BiAg₄ (Ccce), at 1.5 GPa by PBE → DOS within ~0.2 eV of E_F 0.321 states/eV per atom
GeSc₂Se₂Te₂ (R3̄m) by LDA → cell volume per atom 25 A^3/atom
SnSi₄C₅ (R3m) by GFN1-xTB (tight binding) → cell volume per atom 12 A^3/atom
NiCo₅Fe₆ (Pmmm) by PBE → cell volume per atom 12 A^3/atom
Si₃Ge₃N₈ (Pm), -0.5% biaxial strain in the (001) plane by PBE → longest Ge bond length in the first coordination shell 1.867 Å, relative change in the (001) interplanar spacing 0.365 %
FePt4Ni3 (P4mm) by EAM (force field) → compression modulus 215 GPa
MoW₂TaN₄ (P3̄m1) by optB88-vdW → DOS within ~0.2 eV of E_F 0.430 states/eV per atom
BaMgHfTiO6 (F-43m) by r2SCAN → E_f -3.2 eV per atom
CdBaAsF (P4/nmm), +3% uniaxial strain along [001] by PBEsol → cell volume per atom 23 A^3/atom
Pb₇S₄Se₃ (R3m) by LDA → energy relative to the R3̄m ordering with 29% unlike pairs 0.017 meV atom⁻¹
Ga4SbAs3 (P-43m) by HSE06 → calculated minimum direct band gap 0.828 eV; vs experimental value: GaAs0.75Sb0.25 (alloy, F-43m): band gap 1.08 eV (film, 300 K, photoemission)
Ca3W2O9 (R-3c) by MACE-MPA-0 (machine-learned potential) → lowest zone-center optical phonon frequency (negative if imaginary) -114.3 cm⁻¹
Ti₃NbO₈ (P2/m), +1% biaxial strain in the (010) plane by vdW-DF-cx (remark: doubtful) → DOS within ~0.4 eV of E_F 0.299 states/eV per atom
Sn₇Ge₃C₂ (P3m1) by MACE-MPA-0 (machine-learned potential) → cell volume per atom 28 A^3/atom
AlBi₂ScO₆ (R3) by PBE → directionally averaged hole effective mass (harmonic mean) 2.696 m_e
Al₂YLuO₆ (R32), at 6 GPa by MACE-MPA-0 (machine-learned potential) → cell volume per atom 10 A^3/atom
GeSi5 (P3m1), at 3 GPa by PBEsol → cell volume per atom 20 A^3/atom
Ag₂KBN₂ (I4/mmm) by rSCAN (remark: doubtful) → DOS within ~0.2 eV of E_F 0.034 states/eV per atom
Re₂W (Fmmm) by WC (remark: doubtful) → average electron speed at the Fermi level 6.450 10⁵ m/s
MnCuLiO₂ (Pnma) by PBE+U → cell volume per atom 11 A^3/atom
SnZrGe₄Si₂O₁₆ (Cm), -2.4% uniaxial strain along [001] by r2SCAN → cell volume per atom 10 A^3/atom
magnesium chromite (I4₁/amd) by rigid-ion Morse (force field) (remark: doubtful) → compression modulus 182 GPa; vs experimental value: MgCr2O4 (Fd-3m): bulk modulus 198.2 GPa (powder, synchrotron XRD in diamond-anvil cell to 10 GPa)
LiInO (P4/mmm) by SevenNet-l3i5 (machine-learned potential) → G_H 51.64 GPa, Young's modulus (Voigt–Reuss–Hill average) 128.8 GPa, maximum zone-centre phonon frequency ω_max of the modelled cell 430.1 cm⁻¹
dhcp aluminum (P6₃/mmc) by PBE → cell volume per atom 16 A^3/atom; vs experimental value: Al (Fm-3m): volume 16.41 Å³/atom (diffraction)